Computed values

Compound; Space group; System; Functional; Remark; Result; experiment
ferroelectric LiNbO3; -; -; GW (G0W0@PBEsol); -; computed smallest direct gap 5.312 eV; smallest direct gap 4.12 eV (optical absorption)
TaB; No. 63; -; r²SCAN; -; "lattice constant a 3.277 Å; lattice constant b 8.687 Å; lattice constant c 3.155 Å; density 14.18 g/cm³; mean distance to the nearest neighbour 2.141 Å; shortest distance from Ta to its first shell of neighbours 2.393 Å"; a = 3.275, b = 8.66, c = 3.153 Å (on the paper's own axes), density 14190 kg/m³ (CrB type)
GaAl3N4; No. 160; +1% biaxial strain in the (0001) plane; BEEF-vdW; -; computed smallest direct gap 2.987 eV; Al0.75Ga0.25N (alloy, wurtzite, P63mc): band gap 5.25 eV (film, 300 K, deep-UV photoluminescence)
Mn3Ge; I4/mmm; +1% biaxial strain in the (100) plane, other dimensions held; GGA-PBEsol; not the ground state; "mean distance to the nearest neighbour 2.520 Å; shortest distance from Mn to its first shell of neighbours 2.519 Å; longest distance from Mn to its first shell of neighbours 2.606 Å"; -
In3AlP4; R3m; -; optB88-vdW; -; computed band gap 0.73 eV; In3AlP4 (alloy, P63mc): band gap 2.05 eV (nanostructure, 300 K, cathodoluminescence)
LaYW2N6; Amm2; -; r²SCAN; -; mean distance from La to its 7 nearest neighbours 2.524 Å; -
Mg2SeTe; No. 122; +1.5% biaxial strain in the (100) plane; GW (G0W0@r²SCAN); -; computed smallest direct gap 3.938 eV; -
SrAg2Se2; No. 164; -; GGA-PBEsol; -; elastic Debye temperature 190.1 K; -